LDA predicts that Nd2CuO4 (neodymium copper oxide) (space group I4/mmm) (+1.5% uniaxial strain along [001], other dimensions held) has a magnetic moment of 0.80 μB/atom.

r²SCAN predicts that WTi3O8 (space group C2/m) has a magnetic moment of 0.17 μB/atom.

GGA-PBEsol gives CoCuAl2 (space group P4/mmm) (at 2 GPa) a magnetic moment of 0.07 μB/atom.

LDA predicts that MnCl2 (manganous chloride) (space group C2/m) (+2.4% biaxial strain in the (001) plane) has a magnetic moment of 0.00 μB/atom.

revTPSS gives FeCo2Ni (space group P4/mmm) (+1% biaxial strain in the (100) plane, other dimensions held) a magnetic moment of 1.64 μB/atom.

PBE+U predicts that R-manganese(IV) oxide (+3% biaxial strain in the (001) plane) has a magnetic moment of 0.00 μB/atom.

GGA-PBE gives rock-salt terbium(III) nitride a magnetic moment of 3.03 μB/atom. In the lab, it shows a saturation moment per atom of 3.15 μB (0 K).

r²SCAN gives Sr5Cr3O10 (space group I4/mmm) a magnetic moment of 0.06 μB/atom.

LAK predicts that SrMnO3 (space group Pm-3m) (remark: not the ground state) has a magnetic moment of 0.61 μB/atom.

WC gives CoRu2Ni (space group P-6m2) a magnetic moment of 0.00 μB/atom.

PBE+U gives MgFeCo4O8 (space group I-4m2) a magnetic moment of 0.29 μB/atom.

GGA-PBE predicts that V3Fe2Cd6Al2 (space group I-43m) has a magnetic moment of 0.45 μB/atom.

PBE+D3(BJ) gives WVS4 (space group P-3m1) (+1% biaxial strain in the (0001) plane) a magnetic moment of 0.13 μB/atom.

GGA-PBEsol predicts that NaFeSn2O6 (space group C2/c) (+0.8% biaxial strain in the (001) plane) (remark: not the ground state) has a magnetic moment of 0.50 μB/atom.

PBE+rVV10L gives a free-standing 2D crystal of MnGa2S4 (manganese gallium sulfide) a magnetic moment of 0.63 μB/atom.

GGA-PBE gives RuNbO4 (space group I-4m2) a magnetic moment of 0.12 μB/atom.

r²SCAN gives L10 NiFe (space group P4/mmm) (+1% uniaxial strain along [001]) a magnetic moment of 1.75 μB/atom. Measurements on unstrained Fe0.5Ni0.5 (alloy, Fm-3m) find a saturation moment per atom of 1.69 μB (experimental value quoted from Swartzendruber et al.).

AM05 predicts that ScFeGe (space group P-62m) has a magnetic moment of 0.59 μB/atom.

r²SCAN gives KLaFeTaO6 (space group F-43m) a magnetic moment of 0.50 μB/atom.

MS2 gives MnCoPd3Ni3 (space group P-4m2) (+2% uniaxial strain along [001]) a magnetic moment of 1.14 μB/atom.

GGA-PBE gives CaTiAsBr (space group Pmm2) a magnetic moment of 0.47 μB/atom.

GGA-PBEsol gives WNb2Mo3Co7 (space group R3m) (+1.5% biaxial strain in the (11-20) plane, other dimensions held) a magnetic moment of 0.16 μB/atom.

GGA-PBEsol predicts that PdNi (space group P-6m2) has a magnetic moment of 0.53 μB/atom.

PW91 gives Co2Ni2Al3 (space group R-3m) (-1.2% biaxial strain in the (0001) plane) a magnetic moment of 0.39 μB/atom.

LDA predicts that Co (cobalt metal) (space group Im-3m) has a magnetic moment of 1.67 μB/atom. Experimentally, it has a saturation moment per atom of 1.41 μB (bcc).

PBE+U gives SrMnSnO4 (space group P212121) a magnetic moment of 0.00 μB/atom.

GGA-PBE gives TaVS5 (space group Pm) a magnetic moment of 0.03 μB/atom.

LDA predicts that NiPS3 (space group C2/m) has a magnetic moment of 0.00 μB/atom.

LDA gives Ti3V3C4 (space group P3m1) (remark: doubtful) a magnetic moment of 0.14 μB/atom.

LDA+U gives GdPtHgCd (space group F-43m) a magnetic moment of 1.81 μB/atom.

r2SCAN+rVV10 predicts that a free-standing 2D crystal of VOBr (vanadium(III) oxide bromide) has a magnetic moment of 0.67 μB/atom.

LDA gives VBrCl (space group Cm) a magnetic moment of 0.00 μB/atom.